Simulation summary

| Crystal | Space group | Theory | Remark | Result | measured |
|---|---|---|---|---|---|
| MnAl2O4 spinel | Fd-3m | r2SCAN0 | - | rigidity modulus μ of the isotropic aggregate 88.9 GPa; aggregate Young's modulus 234 GPa; ν_iso 0.317; elastic stiffness coefficient c11 289 GPa; elastic stiffness coefficient c12 175 GPa; elastic stiffness coefficient c13 175 GPa | shear modulus 88.7 GPa (single crystal, Brillouin scattering), C11 271.3 GPa (single crystal, Brillouin scattering), C12 164.8 GPa (single crystal, Brillouin scattering) |
| orthorhombic CrAg2O4 | - | DFT (LDA) | - | mean atomic volume 13 Å^3/atom | volume 13.99 Å³/atom (diffraction) |
| marcasite-type FeSe2 | Pnnm | DFT (LDA) | - | spin moment per Fe atom 0.00 μ_B | - |
| AuTeI | P21/c | LAK | - | lattice constant a 7.726 angstrom; lattice parameter b 8.004 angstrom; unit-cell edge length c 7.463 angstrom; angle between the a and c axes 106.92 deg | a = 7.313, b = 7.624, c = 7.255 Å (crystal structure determination, on the paper's own axes) |
| YbNaS2 | R-3m | r2SCAN+D4 | - | enthalpy of formation -1.9 eV atom⁻¹ | - |
| EuLi2GeS4 | I-42m | vdW-DF2 | - | mean atomic volume 22 Å^3/atom | - |
| Ruddlesden-Popper Zr2Ba3S7 | P42/mnm | optB88-vdW | - | calculated energy gap 0.8 eV | band gap 1.28 eV (single crystal, 295 K, photoluminescence peak) |
| wurtzite ZnO | P63mc | RPBE | the highest polar mode's | TO(Γ) frequency 346 1/cm | zone-centre TO phonon 380 cm⁻¹ (wurtzite, A1 (E parallel to c)) |
| hexagonal ReB2 | - | vdW-DF3-opt2 | - | elastic stiffness coefficient c33 1025 GPa; elastic stiffness coefficient c44 263 GPa; elastic stiffness coefficient c66 242 GPa | C33 1023 GPa (hexagonal ReB2 type, 295 K, resonant ultrasound spectroscopy), C44 269 GPa (hexagonal ReB2 type, 295 K, resonant ultrasound spectroscopy), C66 241 GPa (hexagonal ReB2 type, 295 K, resonant ultrasound spectroscopy) |
| beta-AuTi3 | - | optB88-vdW | - | net magnetization 0.0 μB per atom | - |
| LiCsSO4 | Pnma | B3LYP | - | calculated energy gap 7.1 eV | - |
| CeB6 | Pm-3m | DFT-r2SCAN | - | cohesive energy E_coh 6.46 eV atom⁻¹ | - |
| MnCu6La4S10 | P-1 | DFT-r2SCAN | - | mean atomic volume 19 Å^3/atom | volume 19.36 Å³/atom (diffraction) |
| Ba6Ge25 | P4132 | r2SCAN+rVV10 | - | enthalpy of formation -0.3 eV atom⁻¹ | - |
| orthorhombic LaFeO3 | Pnma | r2SCAN0 | - | lattice constant a 5.548 angstrom; lattice parameter b 7.822 angstrom; unit-cell edge length c 5.527 angstrom | a = 5.56, b = 7.85, c = 5.56 Å (orthorhombic perovskite, 300 K, Pnma setting, neutron powder diffraction, on the paper's own axes) |
| chalcopyrite CuGaS2 | I-42d | optB88-vdW, under hydrostatic pressure | - | B0 77 GPa | bulk modulus 96 GPa |